| crystal | symmetry | system | theory | remark | result | lab value |
|---|---|---|---|---|---|---|
| AlB5N6 | Cm | Se incorporated on the N sublattice (site 2 of 6), 1 of 18 replaced | r²SCAN+rVV10 | - | total magnetization of the cell 1 μB; largest local magnetic moment (spin contribution) 0.162 μB | - |
| Zn3S2Se | P3m1 | In substituting for Zn (site 6 of 6), 1 in 18 | GGA-PBEsol | doubtful: the cell isn't fully relaxed | total magnetization of the cell 0.875 μB; largest local magnetic moment (spin contribution) 0.143 μB | - |
| C49 TiSi2 | Cmcm | (001) surface, 3.6 Å film | GGA-PBEsol | - | workfunction 4.37 eV | TiSi2 (Fddd): work function 3.95 eV |
| orthorhombic LaScO3 | - | (001) surface, thickness t = 11.3 Å | GGA-PBEsol | - | average nearest-neighbor distance 2.117 Å; distance between the top and bottom atomic planes of the slab 10.12 Å; minimum distance between any two atoms 1.970 Å | - |
| K2SiF6 | - | slab model of the (110) surface, t ≈ 12 Å, outermost F atoms replaced with H | GGA-PBE | - | ionization potential 5.85 eV | - |
| B3 TiC | - | - | GGA-PBEsol | doubtful: it includes the strain energy of another functional's geometry | ΔH_f -0.13 eV/atom | TiC (Fm-3m): formation enthalpy -184.1 kJ/mol, or -0.954 eV/atom (298.15 K, oxygen bomb calorimetry) |
| ordered Ta0.5Nb0.5N | P-3m1 | neutral B interstitial, 32-atom supercell | GGA-PBEsol | - | maximum atomic displacement in the host lattice 1.507 Å | - |
| LaRu2Al2B (lanthanum ruthenium aluminum boride) | P4/mmm | Pt incorporated on the Ru sublattice, 1 of 8 replaced | GGA-PBEsol | - | unit-cell edge length a 4.173 Å; lattice parameter c 5.676 Å; mean distance between the dopant and its 2 nearest neighbours 2.130 Å; relative change in volume per atom 0.349 % | - |
| ordered Ba0.25Sr0.75ZrO3 | Im-3m | - | SevenNet-0+D3(BJ) (machine-learned potential) | - | ΔH_f -3.31 eV/atom | - |
| HfTa4C5 (hafnium tantalum carbide) | R-3m | Nb incorporated on the Hf sublattice, 1 of 4 replaced | r²SCAN | - | unit-cell edge length a 3.174 Å; lattice parameter c 38.84 Å; mean distance between the dopant and its 6 nearest neighbours 2.270 Å; relative change in volume per atom -0.488 % | - |
| defect chalcopyrite CdGa2S4 | I-4 | neutral vacancy on the Ga sublattice (site 2 of 2), 35-atom supercell | PBE+D3 | - | calculated largest gap near E_F 1.722 eV; calculated E_LUMO − E_HOMO 0.115 eV | undoped CdGa2S4 (I-4): band gap 3.44 eV (single crystal, photoelectric measurements) |
| InGaS3 | Cm | - | HSE06@PBE | - | calculated electronic band gap 1.42 eV | InGaS3 (P61): band gap 2.73 eV (imaging spectroscopic ellipsometry) |
| SiGe | P3m1 | neutral Ge vacancy (site 1 of 4), 32-atom cell, Ge-rich | MACE-MPA-0 (machine-learned potential) | - | formation energy 2.21 eV | - |
| Ba2ZnTeO6 | I4/mmm | - | GGA-PBEsol | - | unit-cell edge length a 5.758 Å; lattice parameter c 8.142 Å | - |
| TiGe2O6 | C2 | (001) surface, thickness t = 17.3 Å | LDA | - | E_vac − E_CBM 5.04 eV | - |
| In2NP | P3m1 | (11-20) surface, thickness t = 5.8 Å | HSE | - | ionization potential 5.69 eV | - |
| Zr3Ta2C5 (zirconium tantalum carbide) | R-3m | (100) surface, thickness t = 5.6 Å | GGA-PBE | - | E_surf 3.98 J/m2 | - |
| AlN (aluminum nitride) | F-43m | (110) surface, thickness t = 12.4 Å | SevenNet-l3i5+D3(BJ) (machine-learned potential) | - | E_surf 2.73 J/m2 | - |
| InGaNAs | P3m1 | neutral In on the Ga site, 36-atom supercell | r²SCAN | - | D(E) averaged from about 0.4 eV below to about 0.4 eV above E_F 0.265 states/eV per atom | - |
| antiperovskite Sc3AlC | - | - | LAK | - | D(E) averaged from about 0.4 eV below to about 0.4 eV above E_F 0.205 states/eV per atom | - |
| InAlGaSbAs2 | C2 | - | PET-OMAD-S+D3(BJ) (machine-learned potential) | - | bulk modulus 60 GPa | - |
| GeBiSbTe4 | R3m | nanosheet, 2L | r²SCAN+rVV10 | doubtful | E_vac − E_CBM 4.20 eV | - |
| C14 NbFe2 | - | (10-10) surface, thickness t = 8.1 Å | GGA-PBEsol | - | D(E) averaged from about 0.2 eV below to about 0.2 eV above E_F 1.517 states/eV per atom; degree of spin polarisation around E_F -8.65 %; largest local magnetic moment (spin contribution) 2.073 μB | - |
| corundum-type Ti2O3 | R-3c | (0001) surface, thickness t = 9.3 Å | GGA-PBEsol | - | E_surf 1.84 J/m2 | - |